Simulation summary

At the HSE06 hybrid DFT level, HgAg2GeTe3S in Cm, no. 8 shows a theoretical smallest direct band-gap energy E_g,dir of 0.75 eV and a theoretical E_g^SOC of 0.60 eV. According to r2SCAN meta-GGA, Sr5Si2N6 in P212121, no. 19 has an E_f of -1.18 eV atom⁻¹. At the r2SCAN meta-GGA level, the MnTmGe(112) surface in Pnma, no. 62 shows a work function of 3.79 eV. At the r2SCAN meta-GGA level, the Ni2Co2GdB(011) surface in Cmmm, no. 65 shows a γ_surf of 2.11 J/m². At the r2SCAN meta-GGA level, copper scandium oxide (CuScO2) in R-3m, no. 166 shows a volume per atom of 10.8 A^3/atom. Measurements on CuScO2 (P63/mmc) find a volume of 12.78 Å³/atom (11 K, diffraction). At the r2SCAN meta-GGA level, Sn3Ni2La3 in Cmcm, no. 63 shows a G of 33 GPa and an elastic modulus of 86 GPa. According to r2SCAN meta-GGA, the FeSi26C27(110) surface in F-43m, no. 216 has a work function of 5.26 eV. According to r2SCAN, harmonic, calcite-type InBO3 in R-3c has a lowest optical phonon frequency ω_opt(Γ) in r2SCAN (< 0 if imaginary) of 155 cm⁻¹, a highest zone-centre mode frequency from r²SCAN, neglecting LO–TO splitting of 1239 cm⁻¹, a lowest wavenumber of the cell-doubling phonons calculated with r2SCAN (negative if imaginary) of 91 cm⁻¹, a largest imaginary phonon frequency (r2SCAN, given as negative, 0 if none) of 0 cm⁻¹, a maximum phonon wavenumber at the r2SCAN level of 1389 cm⁻¹ and a mode-averaged phonon frequency ω_avg from the r2SCAN meta-GGA of 524 cm⁻¹.